Simulation summary

rVV10 run on β-GaS (space group P63/mmc) finished: computed largest eigenvalue gap in the neighborhood of the Fermi level = 1.080 eV, computed energy of the lowest unoccupied state relative to the highest occupied state = 1.080 eV [experiment: band gap 2.62 eV (beta, hexagonal layered, single crystal, 10 K, optical transmission)]